First-principles data

When the (110) face of monoclinic Mn2Sn3O8 (space group C2/m, monoclinic) (10.5 Å thick) is calculated with WC, the IP is 5.46 eV.
When a Br-for-Cl substitution in a sheet of scandium oxide chloride (1/8 substitution) is calculated with HISS, the IP is 9.29 eV.
When the (11-20) face of rhombohedral Ba2AuP (space group R3m, rhombohedral) (6.8 Å thick) is calculated with HSE, the IP is 3.25 eV.
When the (010) surface of CeY3S6 (space group P21/m) (3.9 Å film) is calculated with r²SCAN, the IP is 4.62 eV.
When the (001) surface of LiBiF4 (space group I41/a) (5.6 Å film) is calculated with HSE, the IP is 8.61 eV.
We ran GGA-PBEsol on a 2D sheet of LaFI2 and found that its IP is 6.41 eV.
We ran MS0 on the (010) face of monoclinic InGa2Al2P5 (space group Cm, monoclinic) (7.8 Å thick) and found that its IP is 5.81 eV.
We ran HSE12s on the (001) face of orthorhombic strontium tin oxide (space group Pnma, orthorhombic) (5.7 Å thick) and found that its IP is 6.30 eV. Measurements on SrSnO3 (Pnma) find an ionisation energy of 7.923 eV (film, 11 nm, in situ UPS).